We ran rSCAN on wurtzite AlSb (remark: doubtful: it includes the strain energy of another functional's geometry) and found that its formation energy is -0.3 eV per atom. Experiment gives AlSb (F-43m) a formation enthalpy of -50.4 kJ/mol (298 K, tabulated standard enthalpy).
We ran rev-vdW-DF2 on PbSi3C2Ge2 in P3m1 and found that its formation energy is 0.2 eV per atom.
When tetragonal Ni5Pd3 in I4/mmm is calculated with MACE-MPA-0 (machine-learned potential), the formation energy is 0.1 eV per atom.
We ran PBE on Ga2BP3 in Cc (remark: doubtful: it includes the strain energy of another functional's geometry) and found that its formation energy is -0.3 eV per atom.
When ScPO4 in I-4 is calculated with r²SCAN, the formation energy is -3.0 eV per atom.
When Zn5SeTe4 in C2/m is calculated with PET-OMAD-S (machine-learned potential), the formation energy is -0.2 eV per atom.
We ran LDA on cubic GeNi in Pm-3m and found that its formation energy is -0.1 eV per atom.
When orthorhombic CuHf2Ni in Amm2 is calculated with PBEsol, the formation energy is -0.3 eV per atom.